First-principles data

When ordered In0.5Al0.5N in P3m1 is calculated with GGA-PBE, the calculated largest gap near E_F is 0.658 eV and the calculated energy gap between occupied and unoccupied states is 0.658 eV. In experiments on In0.5Al0.5N (alloy, wurtzite, P63mc), the optical gap is 2.56 eV (film, sputtered on sapphire, degenerate n-type 10^20-10^21 cm-3, Burstein-Moss shifted).
We ran PBE+D3(BJ) on S_Cl in H6AlO4Cl in C2/c (1 out of 4) and found that its calculated largest gap near E_F is 4.016 eV and its calculated energy gap between occupied and unoccupied states is 0.603 eV.
When N_O (site 4 of 4) in HfSnSi2O8 in Cmm2 (1 out of 16) is calculated with HSE06@PBE, the calculated largest gap near E_F is 3.059 eV, the calculated energy gap between occupied and unoccupied states is 3.059 eV, the total spin magnetic moment of the cell is 1 μ_B and the maximum atom-resolved spin moment is 0.292 μ_B.
When YGaAlN3 (yttrium gallium aluminum nitride) in Cm is calculated with GGA-PBE, the calculated largest gap near E_F is 2.422 eV and the calculated energy gap between occupied and unoccupied states is 2.422 eV.
We ran HSE06@PBE on Zn_Mg^{×} in MgZn2O3 (magnesium zinc oxide) in Imm2 (+1% biaxial strain in the (100) plane (cubic {110}), 30-atom supercell) and found that its calculated largest gap near E_F is 3.016 eV and its calculated energy gap between occupied and unoccupied states is 3.016 eV. In the lab, MgZn2O3 (alloy, P63mc) shows a band gap of 3.99 eV (film, optical transmission).
We ran HSE06@PBE on a neutral O interstitial in B3NP2 in Imm2 (30-atom cell) and found that its calculated largest gap near E_F is 1.456 eV and its calculated energy gap between occupied and unoccupied states is 1.456 eV.
We ran GGA-PBEsol on ZnAl2Se2Te2 in C2 and found that its calculated largest gap near E_F is 1.389 eV and its calculated energy gap between occupied and unoccupied states is 1.389 eV.
We ran GGA-PBEsol on SiGeO4 in Cmmm (under -2.25% of biaxial strain in the (001) plane ({001} on the underlying tetragonal axes)) and found that its calculated largest gap near E_F is 3.372 eV and its calculated energy gap between occupied and unoccupied states is 3.372 eV.
When Ta2O5 in Pmmn is calculated with r2SCANh, the calculated largest gap near E_F is 3.444 eV and the calculated energy gap between occupied and unoccupied states is 3.444 eV. In experiments on Ta2O5 (phase not stated), the band gap is 4.0 eV (approximate).
When Cl_i^{×} in CsICl2 in R-3m (32-atom simulation cell) is calculated with HSE06@PBE (remark: doubtful), the calculated largest gap near E_F is 1.341 eV.
We ran GGA-PBEsol on ordered ZnSe0.25Te0.75 in Amm2 and found that its calculated largest gap near E_F is 0.689 eV and its calculated energy gap between occupied and unoccupied states is 0.689 eV.
When GaNbO4 (gallium niobium oxide) in Pmc2_1 is calculated with PBE0@PBE, the calculated largest gap near E_F is 5.067 eV and the calculated energy gap between occupied and unoccupied states is 5.067 eV.
When HfSnS4 in P-3m1 is calculated with HSE06@PBE, the calculated largest gap near E_F is 1.953 eV and the calculated energy gap between occupied and unoccupied states is 1.953 eV.
When γ-Ge3N4 is calculated with BLYP, the calculated largest gap near E_F is 2.304 eV and the calculated energy gap between occupied and unoccupied states is 2.304 eV.
We ran PBE+D3(BJ) on ordered GaTe0.25Se0.75 in P3m1 and found that its calculated largest gap near E_F is 0.514 eV and its calculated energy gap between occupied and unoccupied states is 0.514 eV.
We ran PW91 on a two-dimensional structure of SnBiSbTe4 and found that its calculated largest gap near E_F is 0.778 eV and its calculated energy gap between occupied and unoccupied states is 0.778 eV.